Calculated properties

[HSE06@PBE] rhombohedral In2GaAlO6 [R3]: calculated widest DOS gap near the Fermi level EF = 3.489 eV, calculated HOMO-LUMO energy gap ΔEHL = 3.489 eV
[LDA] chalcopyrite CuAlSe2 [I-42d], neutral V(Se), supercell of 32 atoms: calculated widest DOS gap near the Fermi level EF = 1.079 eV, calculated HOMO-LUMO energy gap ΔEHL = 1.079 eV; vs experiment: undoped CuAlSe2 (chalcopyrite, I-42d): band gap 2.67 eV
[HSE06@PBE] trigonal WMoSeTe3 [P3m1]: calculated widest DOS gap near the Fermi level EF = 1.101 eV, calculated HOMO-LUMO energy gap ΔEHL = 1.101 eV
[RPBE] rhombohedral BaSrTi2O6 [R3m]: calculated widest DOS gap near the Fermi level EF = 2.371 eV, calculated HOMO-LUMO energy gap ΔEHL = 2.371 eV; vs experiment: Ba0.5Sr0.5TiO3 (alloy, Pm-3m): optical gap 3.96 eV (film)
[HSE06@PBE] monoclinic ordered Ge0.5Si2.5N4 [Pm], C(N) (site 7 of 8), dopant: C, 6.25%: calculated widest DOS gap near the Fermi level EF = 3.081 eV, calculated HOMO-LUMO energy gap ΔEHL = 2.016 eV, net μ_spin per cell = 1 Bohr magnetons, highest spin moment of any atom = 0.224 Bohr magnetons
[r2SCAN] Al4As3Sb [Amm2], Ge substituting for Sb, 16.7% Ge: calculated widest DOS gap near the Fermi level EF = 0.945 eV, calculated HOMO-LUMO energy gap ΔEHL = 0.000 eV
[r2SCAN+D3(BJ)] ZnSn3O4 [I4mm], Ga substituting for Zn, 1 in 4: calculated widest DOS gap near the Fermi level EF = 0.613 eV, calculated HOMO-LUMO energy gap ΔEHL = 0.613 eV
[HSE06@PBE] tetragonal ordered Cs0.5K0.5F [P4/mmm], Tl(Cs), 1/8 substitution: calculated widest DOS gap near the Fermi level EF = 5.932 eV, calculated HOMO-LUMO energy gap ΔEHL = 5.932 eV
[HSE06@PBE] triclinic K3Na3B2S6 [P-1]: calculated widest DOS gap near the Fermi level EF = 3.764 eV, calculated HOMO-LUMO energy gap ΔEHL = 3.764 eV
[PBE] trigonal CdZnSSe [P3m1]: calculated widest DOS gap near the Fermi level EF = 1.220 eV, calculated HOMO-LUMO energy gap ΔEHL = 1.220 eV; vs experiment: Cd0.5Zn0.5S0.5Se0.5 (wurtzite, P63mc): band gap 2.45 eV (film, 300 K, optical transmission)
[PBEsol] Na2Mn3O7 [P-1]: calculated widest DOS gap near the Fermi level EF = 0.803 eV, calculated HOMO-LUMO energy gap ΔEHL = 0.803 eV
[HSE06@PBE] Hf3ZrO8 [Amm2], neutral O vacancy (site 3 of 6), 24-atom cell: calculated widest DOS gap near the Fermi level EF = 3.647 eV, calculated HOMO-LUMO energy gap ΔEHL = 2.176 eV
[PBE] rhombohedral NaSbSSe [R3m], neutral Sb(i), supercell of 28 atoms: calculated widest DOS gap near the Fermi level EF = 0.435 eV, calculated HOMO-LUMO energy gap ΔEHL = 0.000 eV
[PBE0@PBE] orthorhombic SnPtS3Se [Ima2]: calculated widest DOS gap near the Fermi level EF = 1.909 eV, calculated HOMO-LUMO energy gap ΔEHL = 1.909 eV
[HSE06@PBE] rock salt PbTe, Se(Te), 1/16 substitution: calculated widest DOS gap near the Fermi level EF = 0.890 eV, calculated HOMO-LUMO energy gap ΔEHL = 0.890 eV; vs experiment: undoped PbTe (rock salt, Fm-3m): band gap 0.19 eV (4 K, earlier experiment)
[r2SCAN] hexagonal HCdOCl [P63mc], neutral Cd(i), supercell of 32 atoms: calculated widest DOS gap near the Fermi level EF = 1.476 eV, calculated HOMO-LUMO energy gap ΔEHL = 1.081 eV
[HSE06@PBE] rhombohedral ordered Ge1.5Si1.5N4 [R-3m]: calculated widest DOS gap near the Fermi level EF = 3.926 eV, calculated HOMO-LUMO energy gap ΔEHL = 3.926 eV
[PBE] rhombohedral SiO2 [R32]: calculated widest DOS gap near the Fermi level EF = 5.563 eV, calculated HOMO-LUMO energy gap ΔEHL = 5.563 eV; vs experiment: SiO2 (hexagonal, P3121): band gap 8.9 eV (direct)
[PBE0] trigonal HfSSe [P-3m1]: calculated widest DOS gap near the Fermi level EF = 1.728 eV, calculated HOMO-LUMO energy gap ΔEHL = 1.728 eV
[HSE06] K5SnAs3 [P21/c], neutral As vacancy (6-fold site), 36-atom cell (remark: doubtful): calculated widest DOS gap near the Fermi level EF = 0.500 eV
[PBE0] hexagonal Ni3Zn2O8 [P63mc], neutral V(Zn) (4-fold site), supercell of 26 atoms: calculated widest DOS gap near the Fermi level EF = 1.638 eV, calculated HOMO-LUMO energy gap ΔEHL = 1.638 eV, net μ_spin per cell = 2 Bohr magnetons, highest spin moment of any atom = 0.581 Bohr magnetons
[PBE] GaAl5P6 [C222], Se substituting for P (next to 4 Al), 1 in 12: calculated widest DOS gap near the Fermi level EF = 1.495 eV, calculated HOMO-LUMO energy gap ΔEHL = 0.000 eV
[PBE] TaNbO5 [Pm], Zr substituting for Nb, 1 in 4: calculated widest DOS gap near the Fermi level EF = 2.131 eV, calculated HOMO-LUMO energy gap ΔEHL = 0.000 eV
[AM05] rhombohedral ScInAl2O6 [R3], neutral In(Sc), supercell of 40 atoms: calculated widest DOS gap near the Fermi level EF = 3.474 eV, calculated HOMO-LUMO energy gap ΔEHL = 3.474 eV